Calculated properties

When ordered MoS₀.₇₅Se₁.₂₅ (space group P3m1) ((0001) plane strained biaxially by +0.8%) is calculated with PBE0@PBE, the theoretical energy band gap is 1.6 eV.
When 4H-SiC (uniaxially strained by +2% along [112̄0]) is calculated with LAK, the theoretical energy band gap is 2.8 eV. Measurements on unstrained SiC (4H, P63mc) find a band gap of 3.26 eV (indirect).
We ran DFT-PBE on Hg₂Pt₂O₇ (space group Fd3̄m) and found that its theoretical energy band gap is 0.0 eV.
We ran PBE+U on ZrLaNO₂ (space group Pmma) and found that its theoretical energy band gap is 1.4 eV. In the lab, ZrLaNO2 (Pnma) shows a band gap of 2.8 eV.
We ran GW (G₀W₀@PBE) on Ba2HfPbO6 (space group Cmmm) (on the lattice of Sr2HfPbO6) and found that its theoretical energy band gap is 1.4 eV.
We ran hybrid DFT (HSE06) on Y2OTe2 (space group P-6m2) (+2% uniaxial strain along [0001], other dimensions held) and found that its theoretical energy band gap is 1.1 eV.
When zinc-blende TiC (space group F4̄3m) is calculated with GW (G₀W₀@PBEsol), the theoretical energy band gap is 0.9 eV.
When paraelectric TaLiO₃ is calculated with DFT-PBE, the theoretical energy band gap is 3.5 eV. When TaLiO3 (R3c) is measured, the band gap is 4.7 eV.